Calculated properties

Q: What does r²SCANh give for rock-salt chromium nitride?
A: The B0 is 276 GPa.
Experiment gives it a bulk modulus of 257 GPa (powder, 300 K, synchrotron X-ray diffraction in a large-volume press).

Q: What does r2SCAN give for body-centered cubic niobium?
A: The B0 is 176 GPa.
When it is measured, the bulk modulus is 170.2 GPa (bcc).

Q: What does PBE give for Mn2SiO4 in Pnma?
A: The B0 is 115 GPa.
In experiments on it, the bulk modulus is 127.88 GPa (olivine, single crystal, 298 K, isothermal, Hill average of single-crystal constants, resonance).

Task: estimate the PET-OMat, Reuss's bound at 300 K, on a structure that the potential relaxed and DFT didn't result for szomolnokite (FeSO4·H2O).
Answer: B0 40 GPa
In experiments on FeSO4·H2O (C2/c), the bulk modulus is 45.2 GPa (high-pressure XRD).

Task: estimate the optB88-vdW result for B2 MgAg in Pm-3m, #221.
Answer: B0 68 GPa
Experimentally, it has a bulk modulus of 65.5 GPa (beta', single crystal, 300 K, from single-crystal elastic constants).

Task: estimate the vdW-DF3-opt2, Reuss's bound, as under hydrostatic pressure result for orthorhombic iron oxychloride in Pmmn, #59.
Answer: B0 31 GPa
When FeOCl (Pmmn) is measured, the bulk modulus is 45 GPa (FeOCl type, 6 K, XRD equation of state).

Task: estimate the r²SCAN+D3 result for rock-salt strontium selenide in Fm-3m, #225.
Answer: B0 47 GPa
Experimentally, it has a bulk modulus of 45 GPa (powder, high-pressure X-ray diffraction).

Task: estimate the r2SCAN result for half-Heusler ZrCoSb in F-43m.
Answer: B0 146 GPa
When it is measured, the bulk modulus is 135 GPa.

Task: estimate the PBEsol result for tetragonal sodium borohydride in P4_2/nmc, #137.
Answer: B0 22 GPa
Measurements on it find a bulk modulus of 22.2 GPa (tetragonal).

Q: What does PBE give for BaB6 in Pm-3m?
A: The B0 is 145 GPa.

Task: estimate the vdW-DF-cx result for rock-salt lead telluride.
Answer: B0 44 GPa
As measured, PbTe (Fm-3m) has a bulk modulus of 41 GPa (rock-salt).

Q: What does HSEsol give for monoclinic lithium azide in C2/m, #12?
A: The B0 is 39 GPa.
Measurements on it find a bulk modulus of 19.1 GPa (equation of state).

Task: estimate the r²SCAN+rVV10 result for cubic BAs in F-43m.
Answer: B0 143 GPa
As measured, it has a bulk modulus of 148 GPa (cubic).

Q: What does r²SCANh give for AlB2-type titanium diboride?
A: The B0 is 269 GPa.
Measurements on it find a bulk modulus of 251 GPa (298 K, adiabatic).

Q: What does PET-MAD, Reuss's bound at 300 K, on a structure that the potential relaxed and DFT didn't give for B1 potassium bromide?
A: The B0 is 13 GPa.
As measured, KBr (Fm-3m) has a bulk modulus of 14.8 GPa.

Task: estimate the PET-OMAD, Reuss's bound at 300 K, on a structure that the potential relaxed and DFT didn't result for skutterudite cobalt triphosphide.
Answer: B0 148 GPa
In experiments on it, the bulk modulus is 152 GPa (skutterudite).

Q: What does rev-vdW-DF2 give for hexagonal Cs2W3O9(TeO3) in P6_3, #173?
A: The B0 is 58 GPa.

Q: What does r²SCAN+U give for hematite (ferric oxide)?
A: The B0 is 215 GPa.
When it is measured, the bulk modulus is 207 GPa (hematite).

Task: estimate the r²SCAN+D4 result for rock-salt CaO in Fm-3m.
Answer: B0 119 GPa
Measurements on CaO (Fm-3m) find a bulk modulus of 110 GPa (rocksalt (B1), approximate value).

Task: estimate the HSE06 result for zircon (ZrSiO4).
Answer: B0 228 GPa
In the lab, ZrSiO4 (I41/amd) shows a bulk modulus of 227.9 GPa (zircon, single crystal, 298 K, adiabatic, nonmetamict).

Q: What does LAK give for Ti2SnC MAX phase in P63/mmc?
A: The B0 is 141 GPa.
When it is measured, the bulk modulus is 152 GPa (211 MAX phase, hexagonal, powder, 300 K, high-pressure synchrotron XRD in DAC).

Q: What does r2SCAN give for chalcopyrite copper indium telluride?
A: The B0 is 49 GPa.
When CuInTe2 (I-42d) is measured, the bulk modulus is 36 GPa (chalcopyrite).

Q: What does BEEF-vdW give for TiP-type molybdenum monocarbide?
A: The B0 is 327 GPa.

Q: What does BLYP give for tetragonal hafnium germanate in I4_1/a, #88?
A: The B0 is 195 GPa.
Experimentally, HfGeO4 (I41/a) has a bulk modulus of 242 GPa.